Lu3ScGe4 [Cm], ε_biax = -2% in the (010) plane by DFT (PBEsol) → calculated band gap 0.0 eV
tetragonal Cu2CdGeSe4, +2.4% [110] uniaxial strain by r2SCAN meta-GGA (remark: doubtful: the gap is so narrow that the bands may be crossed or inverted) → calculated band gap 0.1 eV; vs measured: unstrained Cu2CdGeSe4 (tetragonal stannite, I-42m): band gap 1.2 eV (single crystal, 300 K, optical absorption)
CsAs4N3O6 [P6/mmm], [1-100]–[11-20] shear strain: +1.8% by CAM-B3LYP → calculated band gap 6.9 eV
YCuS2 [Pnma] by HSE06 hybrid DFT → calculated band gap 2.8 eV
W3Mo2N5 [Cm], ε_biax = +0.5% in the (001) plane by rSCAN → calculated band gap 0.0 eV
FeIrPt6 [I4/mmm] by DFT (PBEsol) → calculated band gap 0.0 eV
RhPt5 [Cmmm], on the lattice of RhRu5 by r2SCAN meta-GGA → calculated band gap 0.0 eV
Sc4Au3Cu [P4/mmm] by DFT-LDA → calculated band gap 0.0 eV
Ir2AgRh3Ni2Al8 [Amm2] by TM → calculated band gap 0.0 eV
rhombohedral BN, pressurized to 1.5 GPa by B3LYP → calculated band gap 5.7 eV; vs measured: BN (3-layer polytype, R3m) at ambient pressure: optical gap 5.95 eV (8 K, micro-photoluminescence)
C10H6Al2F4N4 [C2/m] by r2SCAN+rVV10 → calculated band gap 4.0 eV
Zr3Pd2NiAl3 [P-62m], +1% [11-20] uniaxial strain by TPSS → calculated band gap 0.0 eV
Zr2CoNiSi2 [C2/m], -1.5% uniaxial strain along [100] by optB86b-vdW → calculated band gap 0.0 eV
SrBiO3 [C2/m] by r2SCAN meta-GGA → calculated band gap 0.6 eV
IrCoSi [P4/nmm] by TPSS → calculated band gap 0.0 eV
C10F8 [P21/c], at 0.5 GPa by HSE06+D3(BJ) → calculated band gap 4.0 eV